| Crystal | Symmetry | System | Theory | Remark | Theoretical direct gap E_g,dir [eV] | measured |
|---|---|---|---|---|---|---|
| trigonal RbGaPH | P3m1, no. 156 | - | PBEsol+D3(BJ)+SOC | - | 1.565 | - |
| CuAu-ordered GaAlN2 | P-4m2, no. 115 | P = 12 GPa | DD-r²SCANH | - | 5.281 | - |
| cubic SrThF6 | Fm-3m, no. 225 | - | DFT (PBEsol) | - | 6.988 | - |
| Sr4BaO5 | I4/mmm | - | WC | - | 2.164 | - |
| cubic MgZrIrAl | F-43m, no. 216 | - | vdW-DF | - | 1.344 | - |
| rhombohedral AgAlS2 | R-3m, no. 166 | - | DD-RSH-CAM | - | 3.291 | AgAlS2 (I-42d): band gap = 3.19 eV (single crystal, 300 K, thermoreflectance) |
| Al7PAs5Sb | R3m | on the lattice of Ga7PAs5Sb | hybrid DFT (HSE06) | - | 1.530 | - |
| wurtzite ZnTe | P6_3mc, no. 186 | - | GW (G0W0 from r²SCAN) | - | 2.489 | ZnTe (P63mc): band gap = 2.3 eV (nanostructure, micro-photoluminescence of single nanowires at room temperature) |
| trigonal MgZnS2 | P3m1, no. 156 | - | r²SCAN+D4 | - | 3.062 | - |
| orthorhombic Mg2ZnO3 | Immm, no. 71 | P = 2 GPa | TASK | - | 5.662 | - |
| orthorhombic In3Al2P3As2 | Imm2, no. 44 | biaxially strained by -1% in the (001) plane | DFT (PBEsol) | - | 0.790 | - |
| tetragonal Sr2GaNbO6 | I4/m, no. 87 | - | PBE0 | - | 5.727 | band gap = 3.8 eV (powder, diffuse reflectance) |
| orthorhombic CaB2O4 | Cccm, no. 66 | - | DFT (LDA) | - | 5.504 | - |
| SiGe | P-6m2 | at 6 GPa | GFN1-xTB (tight binding) | doubtful: the gap is so narrow that the bands may be crossed or inverted | 1.121 | - |
| hexagonal RbScO2 | P6_3/mmc, no. 194 | P = 1.5 GPa | hybrid DFT (HSE06) | - | 5.578 | - |
| orthorhombic Ga5Sb3Se3 | Pmm2, no. 25 | - | hybrid DFT (HSE06) | - | 0.830 | - |